cubic CdF2, (111) biaxial strain, ε = +0.8% | PBE+D3 | calculated band gap E_g: 2.90 eV; vs experiment: unstrained CdF2 (Fm-3m): band gap 8.0 eV (approximate value)
TiO2 (space group Pnma) | LDA | calculated band gap E_g: 3.06 eV; vs experiment: TiO2 (phase not stated): band gap 3.0 eV (298 K)
PdPtGe (space group Amm2), [010]–[001] shear strain: +5.4% | PBE | calculated band gap E_g: 0.00 eV
Ga4Te3S (space group P3m1) | PBE0@PBE | calculated band gap E_g: 1.21 eV
HfTa2W2C5 (space group Imm2), -1.2% uniaxial strain along [010] | r2SCAN | calculated band gap E_g: 0.00 eV
ReMoO6 (space group P4mm) | rSCAN | calculated band gap E_g: 0.00 eV
In3GaP3As (space group Pmm2) | LDA | calculated band gap E_g: 0.26 eV
CdZn2O3 (space group Cm), +0.75% shear strain between [100] and [010] | PBE0@PBE | calculated band gap E_g: 2.52 eV
TiNbMo2O10 (space group P4mm) | PBE | calculated band gap E_g: 0.00 eV
Li4MgZnSiGeO8 (space group Pm), at 4.5 GPa | r²SCAN+D3(BJ) | calculated band gap E_g: 4.71 eV
YP (space group Fm-3m), cell parameters taken from YAs | PBE | calculated band gap E_g: 0.00 eV; vs experiment: unstrained YP (Fm-3m): band gap 1.0 eV
IrPt2PdSi4 (space group Pm), +2% biaxial strain in the (001) plane | PBE | calculated band gap E_g: 0.00 eV
Ta3VO10 (space group Amm2) | PBEsol | calculated band gap E_g: 1.71 eV
NaInO2 (space group R-3m) | RPBE | calculated band gap E_g: 2.23 eV; vs experiment: band gap 3.9 eV (rhombohedral delafossite, powder, diffuse reflectance spectroscopy)
zincblende BP | GW (G0W0@PBEsol) | calculated band gap E_g: 1.87 eV; vs experiment: band gap 2.0 eV (zinc blende)
InAlN2 (space group P3m1) | GW (G0W0@PBE) | calculated band gap E_g: 1.90 eV; vs experiment: Al0.5In0.5N (alloy, wurtzite, P63mc): optical gap 2.56 eV (film, sputtered on sapphire, degenerate n-type 10^20-10^21 cm-3, Burstein-Moss shifted)
Be3ZnO4 (space group Amm2) | PBE0@PBE | calculated band gap E_g: 6.26 eV
alpha-MnSO4, ISPIN = 1 | AM05 | calculated band gap E_g: 0.00 eV
alpha-GaN | B3LYP | calculated band gap E_g: 3.37 eV; vs experiment: band gap 3.5 eV (wurtzite)
MoVS4, sheet, +1% uniaxial strain in its plane, at right angles to a shortest lattice vector | vdW-DF | calculated band gap E_g: 0.00 eV
Zr3Si3N8 (space group Pm) | PBE0@PBE | calculated band gap E_g: 3.82 eV
NbFeSb half-Heusler | GW (G0W0@LDA) | calculated band gap E_g: 0.31 eV; vs experiment: band gap 0.41 eV (room-temperature FTIR reflectance)
Sn2Ge2SSe3 (space group Pm), under an applied pressure of 2 GPa | PBE0@PBE | calculated band gap E_g: 1.25 eV
CoPdNi (space group I4mm) | vdW-DF-C09 | calculated band gap E_g: 0.00 eV